DFT results

[PBEsol] InGaAlN₃ (No. 8) (remark: without LO-TO splitting): highest-frequency Γ mode without LO–TO splitting = 692 cm^-1
[r2SCAN+D3(BJ)] WVS₄ (No. 187), neutral vanadium interstitial, supercell size: 24 atoms (remark: doubtful: the cells may differ in a second way, such as a distortion that only some of them made, so their differences needn't come from the stated change): DOS within ~0.4 eV of E_F = 0.290 states/eV per atom
[PBE] In₂AlSb₂As(11-20) (No. 156), 6.6 Å thick film: conduction band minimum below the vacuum level = 4.53 eV
[r2SCAN] Sc₂InGa₃Al₆P₁₂ (No. 1) (remark: doubtful: it includes the strain energy of another functional's geometry): enthalpy of formation = -0.67 eV per atom
[PBE] MnCoNi₆ (No. 123), neutral Ni-on-Mn antisite defect (Ni_{Mn}), supercell size: 32 atoms: average outward displacement of the defect's nearest neighbors = -0.016 Å, largest displacement of a host atom = 0.025 Å
[LDA] CaC2-type LaC₂(110), 16.8 Å thick film: DOS within ~0.2 eV of E_F = 0.314 states/eV per atom
[PBEsol] CaNi₂Si (No. 194), Ni-site Zn (Zn_{Ni}), site fraction 1/16 (remark: doubtful): substitution energy = 0.45 eV
[MS2] rock-salt ScN (No. 225): volume = 11.4 Å³ per atom [lab value: volume = 11.46 Å³/atom (diffraction)]
[PBEsol] Mo₄MnPtNi₂ (No. 123): DOS within ~0.4 eV of E_F = 0.718 states/eV per atom
[PBEsol] GaSb: arithmetic mean of the Voigt and Reuss shear moduli = 30.45 GPa, isotropic Young's modulus in the Voigt–Reuss–Hill (VRH) scheme = 76.18 GPa, elastic stiffness coefficient c11 = 79.54 GPa, elastic stiffness coefficient c12 = 36.66 GPa, elastic stiffness coefficient c44 = 38.52 GPa, polycrystalline Poisson's ratio ν (Hill average) = 0.251 [lab value: shear modulus = 34.2 GPa (isotropic average of measured elastic constants), Young's modulus = 76 GPa (cubic, 298 K), C11 = 88.5 GPa (single crystal, 298 K, adiabatic), C12 = 40.27 GPa, C44 = 43.16 GPa (single crystal, 298 K), Poisson's ratio = 0.3 (sphalerite)]
[PBE+D3(BJ)] BiSb3Se2Te4 (Cm): lattice parameter a = 19.72 Å, unit-cell parameter b = 4.207 Å, c = 7.297 Å, mass per unit volume = 6.869 g/cm3, nearest-neighbor distance averaged over all atoms = 2.983 Å, β angle of the conventional unit cell = 97.03 °
[PBEsol] Ge7Si3 (Cm): lattice parameter a = 6.869 Å, unit-cell parameter b = 3.968 Å, c = 16.32 Å
[PBEsol] Hf2CO (R-3m), Nb substituting for Hf, 1 in 14: DOS within ~0.4 eV of E_F = 0.284 states/eV per atom
[LDA] TiB(001) (No. 62), 11.3 Å thick film (remark: doubtful: it includes the strain energy of another functional's geometry): E_surf = 3.55 J m-2
[MACE-MPA-0 (machine-learned potential)] Ta5NbN3 (Cm): volume = 13.6 Å³ per atom
[PET-OMat-S (machine-learned potential)] CoTa2O6 (P42/mnm): volume = 11.8 Å³ per atom [lab value: volume = 11.43 Å³/atom (diffraction)]